Simulation summary

DFT-PBE run on VWO5 (space group Pmn21, #31) finished: average volume per atom = 13.2 Å^3/atom
DFT-PBEsol run on Ge5Si3C2 (space group R3m, #160), -3% biaxial strain in the (0001) plane finished: electronic density of states near the Fermi level (within about 0.2 eV) = 0.179 states/eV per atom, mean in-plane stress (negative in compression) = -4.824 GPa
PET-OMat-S (machine-learned potential) run on CrFeB4 (space group P-6m2, #187) finished: arithmetic mean of the Voigt and Reuss shear moduli = 196.7 GPa, E_VRH = 472.1 GPa, C11 = 428.8 GPa, C12 = 171.5 GPa, C13 = 104.5 GPa, C33 = 790.1 GPa
DFT (r2SCAN) run on HfMoCN (space group R3m, #160) finished: ρ_calc = 11.24 g/cc, mean NN distance = 2.193 Å, a-axis lattice constant = 3.152 Å, cell length c = 15.47 Å, mean distance d_avg of the 6 nearest atoms from the Hf site = 2.233 Å
MACE-MPA-0 (machine-learned potential) run on SnSiO4 (space group F-43m, #216) (remark: without LO-TO splitting) finished: ω_max(Γ) = 1032 cm-1
GFN1-xTB (tight binding) run on B2PN (space group P-4m2, #115), -1.6% biaxial strain in the (001) plane (remark: doubtful) finished: average electron effective mass = 0.62 m_e
DFT-PBEsol run on InGa2N3 (space group P3m1, #156), +3% biaxial strain in the (0001) plane finished: average volume per atom = 13.2 Å^3/atom
DFT-PBE run on zirconium(IV) sulfide (ZrS2) (space group Fm-3m, #225) finished: lowest optical phonon frequency at Γ (imaginary shown as negative) = 138.4 cm-1
MACE-MPA-0 (machine-learned potential) run on LaMn2SbBi (space group P3m1, #156) finished: formation energy from the elements = -0.17 eV per atom
DFT-PBE run on FeNi2Ge (space group P4/mmm, #123), +1% biaxial strain in the (001) plane (remark: not the ground state) finished: average volume per atom = 11.8 Å^3/atom
PET-MAD-S 1.6 (machine-learned potential) run on thallium hexachlorostannate (Tl2SnCl6) (space group Fm-3m, #225) finished: average volume per atom = 28.0 Å^3/atom; vs experimental value: volume = 27.53 Å³/atom (diffraction)
DFT-PBE run on Ti3Co2NiSi3 (space group Amm2), +1.5% biaxial strain in the (001) plane finished: average volume per atom = 13.3 Å^3/atom